Calculations on NaH2OCl (space group Cmcm) with DFT (PBE) yield a volume of 14.6 Å³/atom.
Experiment gives Te (P3121) a volume of 33.94 Å³/atom (diffraction). With rVV10, we obtain for trigonal Te a volume of 35.7 Å³/atom.
With DFT (PBEsol), we obtain for orthorhombic AgBr2Cl3LiNa3 (space group Imm2, #44) a volume of 21.9 Å³/atom.
Calculations on BiSbTe3 (space group P2/m) with PET-OMat-S+D3(BJ) (machine-learned potential) yield a volume of 33.0 Å³/atom.
Calculations on Pb2STe (space group Pmm2) with MACE-MPA-0 (machine-learned potential) yield a volume of 32.6 Å³/atom.
Calculations on NaLiTa2O6 (space group R3) with DFT (PBEsol) yield a volume of 11.3 Å³/atom.
With r2SCAN meta-GGA, we obtain for monoclinic Cd3SSeTe (space group Cm, #8) a volume of 29.6 Å³/atom.
Calculations on HfZrO4 (space group Pban) with MACE-MPA-0 (machine-learned potential) yield a volume of 11.5 Å³/atom.